C18H16S2 (P21/c): theory against experiment

Volume
- measured: 10.58 Å³/atom (300 K, diffraction)
- calculated, r²SCAN+rVV10: 9.684 Å³/atom
- calculated, r²SCAN+D3(BJ): 9.755 Å³/atom
- calculated, HSE06+D3(BJ): 9.856 Å³/atom
- calculated, SevenNet-l3i5+D3(BJ) (machine-learned potential): 9.896 Å³/atom
- calculated, rVV10: 9.737 Å³/atom